Calculated properties

When LaCuO2 (R-3m) is measured, the volume is 18.10 Å³/atom (diffraction). revPBE predicts that delafossite LaCuO2 in R-3m has a volume of 18.8 Å³ per atom. Experimentally, Hg6Cs2S7 (P42nm) has a volume of 27.62 Å³/atom (215 K, diffraction). r2SCAN+rVV10 predicts that tetragonal Hg<sub>6</sub>Cs<sub>2</sub>S<sub>7</sub> in #102 has a volume of 27.3 Å³ per atom. When Lu (P63/mmc) is measured, the volume is 29.69 Å³/atom (diffraction). r2SCAN+D3 gives hexagonal Lu in #194 a volume of 28.7 Å³ per atom. In experiments on DyAs (Fm-3m), the volume is 24.14 Å³/atom (diffraction). r2SCAN+rVV10 predicts that B1 DyAs has a volume of 24.1 Å³ per atom. Experiment gives LiGaS2 (Pna21) a volume of 20.01 Å³/atom (diffraction). PBE gives LiGaS2 in Pna21 a volume of 20.6 Å³ per atom. When Ir (Fm-3m) is measured, the volume is 14.15 Å³/atom (diffraction). AM05 predicts that fcc Ir in #225 has a volume of 13.9 Å³ per atom. As measured, Al3Sc2Y3O12 (Ia-3d) has a volume of 11.55 Å³/atom (diffraction). r2SCAN+D3 predicts that Al<sub>3</sub>Sc<sub>2</sub>Y<sub>3</sub>O<sub>12</sub> garnet has a volume of 11.6 Å³ per atom. As measured, Al4BaSe7 (Pc) has a volume of 25.32 Å³/atom (93 K, diffraction). optB88-vdW gives monoclinic Al<sub>4</sub>BaSe<sub>7</sub> in #7 a volume of 26.7 Å³ per atom. r2SCAN gives cubic perovskite CsCaCl3 in Pm-3m a volume of 31.6 Å³ per atom. In experiments on TlAsS2 (P21/c), the volume is 25.65 Å³/atom (diffraction). B3LYP predicts that lorandite (TlAsS<sub>2</sub>) (remark: it relaxed far from the starting structure) has a volume of 33.6 Å³ per atom. When Fe2SiO4 (Pnma) is measured, the volume is 11.01 Å³/atom (diffraction). rev-vdW-DF2 predicts that fayalite (Fe<sub>2</sub>SiO<sub>4</sub>) has a volume of 10.7 Å³ per atom. Experimentally, WBi2O6 (Pca21) has a volume of 13.55 Å³/atom (diffraction). vdW-DF-cx gives russellite WBi<sub>2</sub>O<sub>6</sub> a volume of 13.4 Å³ per atom. As measured, Zr5Si3 (P63/mcm) has a volume of 18.71 Å³/atom (diffraction). PBEsol gives Mn5Si3-type Zr<sub>5</sub>Si<sub>3</sub> in #193 a volume of 18.8 Å³ per atom. Measurements on SnAg2BaS4 (I222) find a volume of 24.78 Å³/atom (diffraction). SCAN gives orthorhombic SnAg<sub>2</sub>BaS<sub>4</sub> in #23 a volume of 25.3 Å³ per atom. When Rh3Ta (Pm-3m) is measured, the volume is 14.38 Å³/atom (diffraction). MACE-MPA-0 (a learned potential that was trained on PBE), at its own relaxed structure and not DFT's predicts that L12 Rh<sub>3</sub>Ta in #221 has a volume of 14.9 Å³ per atom. In the lab, Pd(IO3)2 (Pbca) shows a volume of 14.76 Å³/atom (293 K, diffraction). PBEsol gives Pd(IO3)2 in Pbca a volume of 14.4 Å³ per atom. HSEsol predicts that SrIn2As2 in P63/mmc has a volume of 27.6 Å³ per atom. When CrBaO4 (Pnma) is measured, the volume is 15.38 Å³/atom (diffraction). revPBE gives hashemite (CrBaO<sub>4</sub>) a volume of 16.9 Å³ per atom. As measured, K4Si23 (Pm-3n) has a volume of 20.24 Å³/atom (diffraction). HSEsol predicts that type-I clathrate K<sub>4</sub>Si<sub>23</sub> has a volume of 19.8 Å³ per atom. As measured, Sn2SrSe4 (Fdd2) has a volume of 28.99 Å³/atom (293 K, diffraction). BEEF-vdW gives orthorhombic Sn<sub>2</sub>SrSe<sub>4</sub> in #43 (remark: it relaxed far from the starting structure) a volume of 32.7 Å³ per atom. BLYP predicts that L12 Au<sub>3</sub>Pd in #221 has a volume of 18.6 Å³ per atom. Experimentally, ThOTe (P4/nmm) has a volume of 21.27 Å³/atom (100 K, diffraction). rev-vdW-DF2 predicts that tetragonal ThOTe in #129 has a volume of 21.6 Å³ per atom. In the lab, Au2V (Cmcm) shows a volume of 15.93 Å³/atom (diffraction). r2SCAN predicts that orthorhombic Au<sub>2</sub>V in #63 has a volume of 16.7 Å³ per atom. Experimentally, CuTe (Pmmn) has a volume of 22.45 Å³/atom (diffraction). r2SCAN+D4 gives vulcanite CuTe in #59 a volume of 22.8 Å³ per atom.